Calculated properties

When CaIr2SiPb (I4mm) is calculated with HSE06, the calculated band gap is 0.00 eV.
When Ba1 N8 O1 Si6 (Imm2) is calculated with AM05, the calculated band gap is 4.27 eV.
Experimentally, RbLuS2 (R-3m) has a band gap of 4.0 eV (doped, band edge in photoluminescence excitation). We ran DD-RSH-CAM+SOC on RbLuS2 (P63/mmc) and found that its calculated band gap is 4.04 eV.
When Li2AgPSe2S2 (Fmm2) is calculated with PBEsol, the calculated band gap is 1.55 eV.
We ran HSE06 on Hf3 Mo1 N1 (Pm$\bar{3}$m) and found that its calculated band gap is 0.00 eV.
When Cs1 K1 S1 (P4/nmm) is calculated with GW (G0W0 from PBEsol), the calculated band gap is 3.94 eV.
We ran RS-DDH+SOC on Ag1 Cd2 Cl2 F4 Tl1 (I4mm) (at 1 GPa) and found that its calculated band gap is 3.84 eV.
We ran rev-vdW-DF2 on Sc2SiGeS6 (R3) (on the lattice of Sc2SiGeSe6) and found that its calculated band gap is 1.35 eV.